{"formula": "GeSi3C3Sn", "sg": "No. 8", "case": "ε_biax = -0.5% in the (100) plane", "xc": "r2SCAN", "lattice parameter along the a axis [Å]": 11.09, "b-axis lattice constant [Å]": 3.347, "cell length c [Å]": 5.990, "density [g cm⁻³]": 4.719, "nearest-neighbor distance averaged over all atoms [Å]": 1.980, "distance from germanium to the closest atom in its first coordination shell [Å]": 2.265}
{"formula": "CdMn2ZnTe4", "sg": "Cm", "xc": "PBEsol", "lattice parameter along the a axis [Å]": 14.61, "b-axis lattice constant [Å]": 4.436, "cell length c [Å]": 7.715, "density [g cm⁻³]": 5.383, "nearest-neighbor distance averaged over all atoms [Å]": 2.682, "β (conventional cell) [deg]": 99.99}
{"formula": "Zn3S2Te", "sg": "No. 119", "case": "ε_biax = -3% in the (001) plane", "xc": "PBE", "lattice parameter along the a axis [Å]": 3.916, "cell length c [Å]": 17.54, "density [g cm⁻³]": 4.789, "nearest-neighbor distance averaged over all atoms [Å]": 2.409, "distance from zinc to the closest atom in its first coordination shell [Å]": 2.371, "distance from Zn to its farthest first-shell neighbor [Å]": 2.599}
{"formula": "AlB2-type ScB2", "case": "at 12 GPa", "xc": "PBE", "lattice parameter along the a axis [Å]": 3.091, "cell length c [Å]": 3.449, "density [g cm⁻³]": 3.873, "nearest-neighbor distance averaged over all atoms [Å]": 2.017, "distance from scandium to the closest atom in its first coordination shell [Å]": 2.482, "distance from Sc to its farthest first-shell neighbor [Å]": 2.482, "experiment": "ScB2 (AlB2 type, P6/mmm) at ambient pressure: a = 3.148 Å (X-ray powder diffraction); ScB2 (hexagonal, P6/mmm) at ambient pressure: density 3.67 g/cm³ (theoretical density)"}
{"formula": "Co2HoAs2", "sg": "No. 129", "xc": "PBE", "lattice parameter along the a axis [Å]": 4.082, "cell length c [Å]": 9.378}
{"formula": "pyrochlore Mo2Gd2O7", "xc": "PBEsol", "lattice parameter along the a axis [Å]": 10.29, "density [g cm⁻³]": 7.537, "nearest-neighbor distance averaged over all atoms [Å]": 2.076, "experiment": "a = 10.366 Å (cubic pyrochlore, powder, 300 K, X-ray diffraction)"}
{"formula": "CrRbTe2O8", "sg": "No. 150", "xc": "PBE+U", "lattice parameter along the a axis [Å]": 5.750, "cell length c [Å]": 8.143}
{"formula": "Cd4S2TeSe", "sg": "P-4m2", "xc": "PBEsol", "lattice parameter along the a axis [Å]": 4.296, "cell length c [Å]": 24.12, "density [g cm⁻³]": 5.373, "nearest-neighbor distance averaged over all atoms [Å]": 2.590}
{"formula": "Ag2ZnO2", "sg": "P21/c", "case": "-1% biaxial strain in the (100) plane", "xc": "PBE", "lattice parameter along the a axis [Å]": 8.474, "b-axis lattice constant [Å]": 5.710, "cell length c [Å]": 6.171, "density [g cm⁻³]": 6.967, "nearest-neighbor distance averaged over all atoms [Å]": 2.056, "distance from oxygen to the closest atom in its first coordination shell [Å]": 1.948}
{"formula": "Ga4Pt4YLa", "sg": "No. 99", "case": "ε_biax = +2% in the (001) plane", "xc": "PBEsol", "lattice parameter along the a axis [Å]": 4.239, "cell length c [Å]": 10.38, "density [g cm⁻³]": 11.46, "nearest-neighbor distance averaged over all atoms [Å]": 2.626, "distance from gallium to the closest atom in its first coordination shell [Å]": 2.402, "distance from Ga to its farthest first-shell neighbor [Å]": 2.545}
{"formula": "mu-Co6Nb7", "xc": "PBEsol", "lattice parameter along the a axis [Å]": 4.912, "cell length c [Å]": 25.74, "density [g cm⁻³]": 9.297, "nearest-neighbor distance averaged over all atoms [Å]": 2.514, "distance from niobium to the closest atom in its first coordination shell [Å]": 2.487, "distance from Nb to its farthest first-shell neighbor [Å]": 3.120}
{"formula": "Bi6TeSe5", "sg": "No. 156", "case": "ε_biax = -0.5% in the (0001) plane", "xc": "PBE+D3(BJ)", "lattice parameter along the a axis [Å]": 4.237, "cell length c [Å]": 22.93, "density [g cm⁻³]": 8.276, "nearest-neighbor distance averaged over all atoms [Å]": 2.949, "distance from bismuth to the closest atom in its first coordination shell [Å]": 2.872, "distance from Bi to its farthest first-shell neighbor [Å]": 3.406}
{"formula": "SnSi4Ge5", "sg": "No. 82", "xc": "r2SCAN", "lattice parameter along the a axis [Å]": 8.929, "cell length c [Å]": 5.655, "density [g cm⁻³]": 4.377, "nearest-neighbor distance averaged over all atoms [Å]": 2.423, "distance from tin to the closest atom in its first coordination shell [Å]": 2.617, "distance from Sn to its farthest first-shell neighbor [Å]": 2.617}
{"formula": "SnGe6SeTe6", "sg": "Cm", "case": "+1.5% uniaxial strain along [100]", "xc": "PBE", "lattice parameter along the a axis [Å]": 7.803, "b-axis lattice constant [Å]": 4.229, "density [g cm⁻³]": 5.818, "nearest-neighbor distance averaged over all atoms [Å]": 2.815, "distance from tellurium to the closest atom in its first coordination shell [Å]": 2.828, "distance from Te to its farthest first-shell neighbor [Å]": 3.350}
{"formula": "AlGa3N4", "sg": "No. 6", "case": "ε_biax = -2% in the (001) plane", "xc": "PBE", "lattice parameter along the a axis [Å]": 5.090, "b-axis lattice constant [Å]": 3.131, "cell length c [Å]": 5.601, "density [g cm⁻³]": 5.434, "nearest-neighbor distance averaged over all atoms [Å]": 1.918, "distance from aluminum to the closest atom in its first coordination shell [Å]": 1.887}
{"formula": "NiTi2HfSi4", "sg": "No. 6", "xc": "PBEsol", "lattice parameter along the a axis [Å]": 4.941, "b-axis lattice constant [Å]": 3.730, "cell length c [Å]": 6.529, "density [g cm⁻³]": 6.249, "nearest-neighbor distance averaged over all atoms [Å]": 2.415, "β (conventional cell) [deg]": 100.5}